Computed values

formula & symmetry & case & theory & remark & result & measured \\
\hline
HfO2: monoclinic HfO2 with 2 N and 1 O added, structure 61abc1 & - & - & r2SCAN & - & E − E$_{initial}$ -4.18 eV & - \\
KAlSi & P4/nmm, tetragonal & (001)-oriented surface & PBE & - & work function 1.60 eV & - \\
Sc2Cu2In & P4/mbm & - & r2SCAN & - & net spin moment 0.00 μB per atom & - \\
LaCuSi & I4$_1$md, tetragonal & (112)-oriented surface & RPBE & on the Cu side of (112), nearest to Cu and Si & RPBE energy barrier for dissociative chemisorption of N$_2$(g) 0.82 eV & - \\
Ca$_2$SmIr$_2$ & C2/m, monoclinic & - & r2SCAN & - & atomic volume 25.2 Å3/atom & - \\
CsCu$_2$NbTe$_4$ & Pma2, orthorhombic & interstitial hydrogen atom ($\mathrm{H_{i}}$) & the study of a defect (r2SCAN+rVV10, against HSE06's band edges) & - & defect formation energy for a midgap Fermi level, minimized over the allowed atomic chemical potentials 1.75 eV; formation energy of interstitial H⁺ with the Fermi level at the valence band maximum 1.20 eV & - \\
BaTlGeH & P3m1, trigonal & - & r2SCAN+rVV10 & - & atomic volume 24.1 Å3/atom & - \\
HF/trifluoroacetic acid at 210 °C and 7000 Pa & - & - & B3LYP-D3(BJ) saddle energies with OrbMol vibrations in Eyring rates & the pressure is the additive's, beside 1,000 Pa of HF & additive's share of the nitride etching rate 0.99; log₁₀(nitride etch rate, nm/min) -1.08; log10 of the nitride selectivity 5.51 & - \\
GaAs strained by −0.8% and capped with GaInP$_2$, cation layer first & - & - & HSE06 with PBE spin-orbit shift and PBE potential alignment & positive if it keeps its carrier in the second material & valence band discontinuity 0.372 eV; offset between the conduction band minima 0.140 eV & - \\
CdZn & R$\bar{3}$m, rhombohedral & no spin & r2SCAN & - & atomic volume 18.4 Å3/atom & - \\
Tl$_3$SbO$_3$ & P$\bar{3}$, trigonal & - & r2SCAN+rVV10 & - & net spin moment 0.00 μB per atom & - \\
Ni$_2$RhPt$_2$ & P4mm, tetragonal & - & r2SCAN & - & E$_{form}$ -0.09 eV atom⁻¹ & - \\
crystal of BAs grown at anion share 0.2 and a temperature of 900 °C, with beryllium doping of 10^18.78 per cm³ & - & - & HSE (25% exact exchange, 33% in cubic BN) & - & acceptor transition level relative to the VBM 0.0488 eV & - \\
NaCuO$_2$ & C2/m, monoclinic & - & PBEsol & - & atomic volume 11.6 Å3/atom & volume 11.44 Å³/atom (diffraction) \\
Sr$_2$BiI$_2$ & P$\bar{3}$m1, trigonal & - & rev-vdW-DF2 & - & density 5.05 g/cm^3; formation energy ΔE$_{cp}$ relative to the most competing phases 118 meV atom⁻¹; density of states at the Fermi energy 0.44 per eV per atom & - \\
OsPS & P21/c & - & r2SCAN & - & E$_{form}$ -0.57 eV atom⁻¹ & - \\
BaAl$_3$ & Pmmm, orthorhombic & - & r2SCAN & - & net spin moment 0.05 μB per atom & - \\
TlYO2Br2 & P21/m & - & r2SCAN+rVV10 & - & atomic volume 23.4 Å3/atom & - \\
TlCu$_4$Ga$_3$Cl$_{16}$ & C222, orthorhombic & - & PBE0 & - & E$_{form}$ -1.00 eV atom⁻¹ & - \\
chalcopyrite ZnSiAs$_2$ & - & - & the study of doping limits (r2SCAN+rVV10, against HSE06's band edges) & - & p-type doping limit above the VBM -0.38 eV; n-type doping limit below the conduction band minimum 0.40 eV & - \\
Si: the Si(001) surface with 1 Ga and 3 H added, structure 35246a & - & - & our DFT code (PBEsol) & - & E − E$_{initial}$ 0.00 eV & - \\
ScZrNi2Sn2 & P-4m2 & (001) surface & PET-MAD, on structures that it relaxed and DFT didn't & on the Ni side of (001), nearest to Ni & CH$_4$ dissociation final-state energy E$_{FS}$ (adjacent fragments, ML potential energies and geometries) -0.52 eV & - \\
W$_2$B & I4/mcm, tetragonal & - & PBE & - & theoretical band gap E$_g$ 0.00 eV & band gap 0 eV (a metal, no gap) \\
Th$_3$Pa & Pm$\bar{3}$m, cubic & (100)-oriented surface & PBE & - & E$_{surf}$ 1.30 J/m^2 & - \\
Ba$_3$Ni$_2$F$_{14}$ & C2/m, monoclinic & - & r2SCAN, on the structure from r2SCAN+U & - & ε$_∞$ (r2SCAN) 2.86 & - \\
ATS-type SiO2 at 290 K and 2 bar & - & - & PBE-D3(BJ) & - & excess energy over the quartz structure 10.2 kJ/mol per T & - \\
fluorite-type SrBr$_2$ & - & - & r2SCAN & - & density 4.05 g/cm^3; formation energy ΔE$_{cp}$ relative to the most competing phases 11 meV atom⁻¹; E$_{coh}$ 3.89 eV atom⁻¹ & SrBr2 (P4/n): density 4.22 g/cm³ (288 to 298 K), cohesive energy 3.83 eV per atom (heats of formation) \\
TlGeI$_3$ & Pnma, orthorhombic & - & r2SCAN+rVV10 & - & density 6.09 g/cm^3; formation energy ΔE$_{cp}$ relative to the most competing phases -3 meV atom⁻¹; E$_{coh}$ 2.64 eV atom⁻¹ & - \\
crystal of MoS$_2$ with tantalum doping of 10^19.6 per cm³, thermally annealed at 675 °C following 1000 °C growth at anion share 0.8 under hydrogen at 10^−4 bar & - & - & our DFT code (r2SCAN) & hydrogen from H2 or its compound with the anion, whichever gives it the lower chemical potential & log10 of the hole concentration in cm⁻³ 19.21; log10 dopant solubility [cm^-3] 20.81; thermodynamic supersaturation -0.756 eV & - \\
TiCuGe$_2$ & P4/nmm, tetragonal & (112)-oriented surface & RPBE & on (112), nearest to Cu and Ti & RPBE energy barrier for dissociative chemisorption of NH$_3$(g) 0.28 eV; dissociation barrier of adsorbed NH$_3$ (RPBE) 1.07 eV; NH$_3$ dissociation TS energy (RPBE) 0.28 eV; RPBE energy of NH$_3$ fragments coadsorbed on neighboring sites -0.56 eV & - \\
SiC (polytype 4H, dopant Al, dopant concentration 10^17.75/cm³, growth temp. 1550 °C, anion share 1) & - & - & VASP (PBEsol with hybrid band edges) & in holes, at the solubility limit & log10 of the doping limit in cm⁻³ 16.93 & - \\
Hg in Al18Ga18N36 & - & - & VASP (PBE+U) & - & trap level above the valence band edge 1.131 eV; barrier to non-radiative hole capture 0.524 eV; DLTS signal peak temperature T$_p$ 626 K; E$_{em}$ 2.86 eV & - \\